DFT results

NaAgPdH4 (P4/nmm)
functional: SevenNet-l3i5 (machine-learned potential)
volume: 11.9 Å³/atom

AlSc3O6 (R32)
functional: PBEsol
volume: 10.8 Å³/atom

NaLaAsI (P4/mmm)
functional: PET-OMat-S (machine-learned potential)
volume: 31.7 Å³/atom

Ga2La3Gd3O10 (Fmm2)
functional: PBEsol
formation energy: -2.80 eV/atom

CdAgLi2 (F-43m)
functional: PBEsol
lowest optical phonon at the zone centre (negative if imaginary): 124.6 cm⁻¹

B2 YAu
functional: PBE
volume: 23.4 Å³/atom
expt.: volume = 22.54 Å³/atom (diffraction)

thortveitite-type Cd2As2O7 (C2/m)
functional: MACE-MPA-0+D3(BJ) (machine-learned potential)
volume: 14.2 Å³/atom
expt.: volume = 13.55 Å³/atom (293 K, diffraction)

Ta2AuLi (Pmmm)
functional: PBE
volume: 16.8 Å³/atom

wurtzite CdS, at p = 3 GPa
functional: PBEsol
remark: doubtful
static dielectric constant: 9.1
expt.: CdS (hexagonal, P63mc) at ambient pressure: static permittivity = 8.9 (single crystal)

Pt2Sn2S7Se (P3m1)
functional: PBEsol
theoretical band gap: 0.42 eV

trirutile Ta2CoO6, ferromagnetic order
functional: PBEsol
magnetic moment: 0.33 μB/atom

PtLi (P-6m2)
functional: PBE
remark: doubtful
lattice constant c: 4.213 Å
expt.: a = 2.728, c = 4.226 Å (diffraction)